Simulation summary

At the GGA-PBEsol level, AlB2-type ZrB2 (P6/mmm) shows a C33 of 453.8 GPa, a C44 of 266.4 GPa, a νH of 0.134, an isotropic aggregate VP of 9.628 km s⁻¹, a transverse wave speed cT in a polycrystalline solid of 6.261 km s⁻¹ and a θD^el of 946.4 K. When ZrB2 (P6/mmm) is measured, the C33 is 436 GPa (single crystal, 300 K, rectangular parallelepiped resonance), the C44 is 248 GPa (hexagonal), the Poisson's ratio is 0.144 (298 K) and the Debye temperature is 585 K (calorimetric, low temperature, acoustic modes only convention, low-temperature heat capacity).
At the r²SCAN+D3(BJ) level, 1T-PdSe2 shows a C33 of 57.87 GPa, a C44 of 13.89 GPa and a νH of 0.328.
According to r2SCAN meta-GGA, MnRb2Br2Cl2 (I4/mmm) (1/1 superlattice) (remark: not the ground state) has a C33 of 37.63 GPa, a C44 of 5.42 GPa, a maximum zone-centre vibrational frequency of the computational cell of 221.9 cm-1, a maximum local spin moment of 4.586 Bohr magnetons, an orbital moment m_orb of the most strongly magnetic element of -0.001 Bohr magnetons and a νH of 0.306.
According to PBEsol+D3(BJ), SrAsH (R3m) has a C33 of 63.24 GPa, a C44 of 36.79 GPa, a νH of 0.257, an isotropic aggregate VP of 4.123 km s⁻¹, a transverse wave speed cT in a polycrystalline solid of 2.359 km s⁻¹ and a θD^el of 285.6 K.